Computed values

## RbSnCl3 (P21/m), (100) surface, 5.5 Å film
DFT-HSE06 results
calculated band-gap energy: 4.51 eV

## CaZrP2 (R3m), (11-20) surface, 7.6 Å film
DFT-PBEsol results
VBM depth below vacuum: 3.79 eV

## CoNi3 (P-6m2), (11-20) surface, 7.4 Å film
DFT-PBEsol results
net spin moment: 0.94 μB per atom

## TiAl2 (Pmmn), H_i (q = 0) defect, 24-atom cell
DFT-r2SCAN results
maximum change in position of a host atom: 0.073 angstrom

## Sr2GeO4 (P21/c)
DFT-HSE06 results
lattice parameter a: 5.863 angstrom
lattice parameter b: 7.219 angstrom
lattice parameter c: 11.11 angstrom
β (conventional cell): 116.9 deg

## Cr2GaC MAX phase
DFT-r2SCAN results
lattice parameter a: 2.846 angstrom
lattice parameter c: 12.41 angstrom
measured: a = 2.885, c = 12.606 Å (295 K, powder XRD)

## rhombohedral graphite (C) (R-3m), P substituting for C, 1 in 50
TASK results
remark: doubtful
total magnetization of the cell: 0.474 μ_B
maximum local spin moment: 0.063 μ_B

## Nb2In5 (P4/mbm)
PET-OMAD-S (machine-learned potential) results
bulk modulus: 96 GPa

## Ba5InSi2 (I4/mcm), V_In (q = 0) defect, 32-atom cell, from the pure elements
DFT-PBEsol results
formation energy E_f: 1.13 eV

## BaLaTe2 (R3m), Sr_Ba defect, 1 in 7
optB88-vdW results
DOS within ~0.4 eV of EF: 0.543 states/eV per atom

## Lu3Ru2Ge3 (Cmcm), (110) surface, 7.8 Å film
DFT-PBEsol results
DOS within ~0.2 eV of EF: 0.608 states/eV per atom

## YIrZn (P31m), Cd_Zn defect, 1 in 9
PET-OMAD-S (machine-learned potential) results
substitution energy: 0.45 eV

## GdCr2Si2 (I4/mmm)
DFT-r2SCAN results
remark: doubtful
average volume per atom: 17.6 Å^3/atom

## Y2GaSi2 (Immm)
PET-OMAD-S (machine-learned potential) results
average volume per atom: 19.8 Å^3/atom

## LaY2PS2 (P1)
PET-MAD-S 1.6 (machine-learned potential) results
bulk modulus: 78 GPa

## Ti2CuAl3 (P63/mmc)
DFT-PBEsol results
C13: 64.31 GPa
C33: 259.0 GPa
C44: 87.82 GPa
maximum local spin moment: 0.294 μ_B
polycrystalline Poisson's ratio ν (Hill average): 0.200
polycrystalline longitudinal elastic wave velocity vl: 7.493 km s⁻¹

## AuSb2F12 (P-1), neutral Cu interstitial, 30-atom cell
DFT (LDA) results
DOS within ~0.4 eV of EF: 0.211 states/eV per atom
spin polarisation in the vicinity of the Fermi level: -37.13 %
total magnetization of the cell: 0.990 μ_B
maximum local spin moment: 0.362 μ_B

## Sc4IrNi2Zn (R-3m), neutral Zn vacancy, 32-atom cell, from the pure elements
PET-OMat-S (machine-learned potential) results
formation energy E_f: 0.91 eV

## Ir2Cu3Al3 (P3m1), V_Cu (q = 0) defect (next to 4 Al, 3 Cu and 4 Ir), 32-atom cell
DFT-r2SCAN results
DOS within ~0.4 eV of EF: 0.357 states/eV per atom

## Ta2Nb3CN4 (P-6m2)
rMGGAC results
DOS within ~0.4 eV of EF: 0.301 states/eV per atom

## SrRhAl4Si2 (P4/mmm), Hg substituting for Al, 1 in 16
r²SCAN+SOC results
DOS within ~0.4 eV of EF: 0.220 states/eV per atom

## Mg2FeGa3 (Cmcm)
DFT-PBEsol results
average volume per atom: 15.7 Å^3/atom

## ordered LaAl0.5Ga0.5 (Cmcm)
HSE12s results
DOS within ~0.4 eV of EF: 0.492 states/eV per atom
G_VRH: 37.66 GPa
E_Hill: 92.68 GPa
highest phonon frequency at q = 0 for the cell used in the calculation: 269.2 cm⁻¹
polycrystalline Poisson's ratio ν (Hill average): 0.230
polycrystalline longitudinal elastic wave velocity vl: 4.254 km s⁻¹

## CuAlTe2 (I-42d)
HISS results
calculated max. energy gap near EF: 2.667 eV
calculated energy gap between occupied and unoccupied states: 2.667 eV
measured: band gap 2.06 eV